Calculated properties

Q: What does r2SCAN give for C15 ThRu2?
A: The DOS near E_F (about ±0.2 eV) is 1.185 states/eV per atom, the Hill shear modulus is 8.76 GPa, the Young's modulus (Voigt–Reuss–Hill average) is 25.85 GPa, the elastic tensor component C11 is 189.5 GPa, the elastic tensor component C12 is 179.2 GPa and the elastic tensor component C44 is 12.49 GPa.

Q: What does r2SCAN give for tetragonal Cd2SeTe in P-4m2, No. 115?
A: The mass per unit volume is 5.605 g/cm³, the average distance from each atom to its closest neighbor is 2.717 Å, the a-axis lattice constant is 4.496 Å, the cell length c is 6.322 Å and the closest interatomic contact involving cadmium is 2.685 Å.

Task: estimate the PBEsol result for orthorhombic BaCaHfZrO6 in Pmmm, No. 47.
Answer: mass per unit volume 6.399 g/cm³, average distance from each atom to its closest neighbor 2.233 Å, a-axis lattice constant 4.127 Å, unit-cell parameter b 5.843 Å, cell length c 5.845 Å and Ca-site bond length averaged over the 12 nearest neighbours 2.904 Å

Task: estimate the PBE result for orthorhombic LaCoAl4 in Pmma, No. 51.
Answer: a-axis lattice constant 7.704 Å, unit-cell parameter b 4.063 Å and cell length c 6.994 Å
When it is measured, a = 7.701, b = 4.082, c = 7.023 Å (diffraction, on the paper's own axes).

Q: What does PBEsol give for trigonal Co3PdMn2 in P3m1, No. 156 (shear strain of +6.75% between the [0001] and [11-20] directions)?
A: The average distance from each atom to its closest neighbor is 2.385 Å, the shortest Pd–neighbor distance in the first coordination shell is 2.515 Å and the distance from palladium to the furthest atom in its first coordination sphere is 2.727 Å.

Q: What does PET-OMAD-S+D3(BJ) (machine-learned potential) give for rhombohedral CdSnBr6 in R3, No. 146?
A: The ΔH_f is -0.99 eV atom⁻¹.

Task: estimate the PBEsol result for hexagonal Ti2SiC in P-6m2, No. 187.
Answer: ΔH_f -0.57 eV atom⁻¹

Q: What does MACE-MPA-0+D3(BJ) (machine-learned potential) give for trigonal CaZn2P2 in P-3m1, No. 164 ((10-10) biaxial strain, ε = -1.5%)?
A: The minimum optical phonon frequency ω_min at the Γ point (imaginary modes negative) is 100.5 cm^-1.

Q: What does r2SCAN give for Ga2AlSbAs2 in P3m1 (-3% uniaxial strain along [11-20])?
A: The minimum optical phonon frequency ω_min at the Γ point (imaginary modes negative) is 48.19 cm^-1.

Task: estimate the EAM (force field) result for hexagonal NiCu9 in P-6m2, No. 187 (-2% strain applied along the [11-20] axis).
Answer: elastic strain energy 2.253 meV per atom and uniaxial stress (tension positive) -3.212 GPa

Task: estimate the PBEsol result for rhombohedral CrHfCN in R3m, No. 160 (remark: not the ground state).
Answer: DOS near E_F (about ±0.2 eV) 0.549 states/eV per atom, average Fermi velocity 3.058 10⁵ m/s, spin polarization ratio near the Fermi energy 51.78 % and largest on-site spin moment 2.214 Bohr magnetons

Q: What does PBE+D3(BJ) give for monoclinic SnHfS2Se2 in P2/m, No. 10?
A: The minimum optical phonon frequency ω_min at the Γ point (imaginary modes negative) is 40.46 cm^-1.

Task: estimate the SevenNet-0 (machine-learned potential) result for tetragonal NiAg in P4/mmm, No. 123.
Answer: Hill shear modulus 45.26 GPa, Young's modulus (Voigt–Reuss–Hill average) 121.5 GPa, elastic tensor component C11 245.6 GPa, elastic tensor component C12 53.61 GPa, elastic tensor component C13 104.1 GPa and elastic tensor component C33 153.2 GPa

Task: estimate the PET-OMat-S (machine-learned potential) result for tetragonal Ti3W2Al11 in P4mm, No. 99 (-1.6% strain applied along the [110] axis).
Answer: elastic strain energy 2.985 meV per atom and uniaxial stress (tension positive) -3.953 GPa

Q: What does PBE give for orthorhombic WO3 in Cmcm, No. 63 ((010) biaxial strain, ε = +2.4%)?
A: The theoretical band gap is 1.11 eV.
When unstrained WO3 (P21/c) is measured, the band gap is 2.76 eV.

Task: estimate the PBEsol result for a sheet of WSe2 (on the lattice of WS2).
Answer: hole effective mass (harmonic mean over directions) 0.515 m_e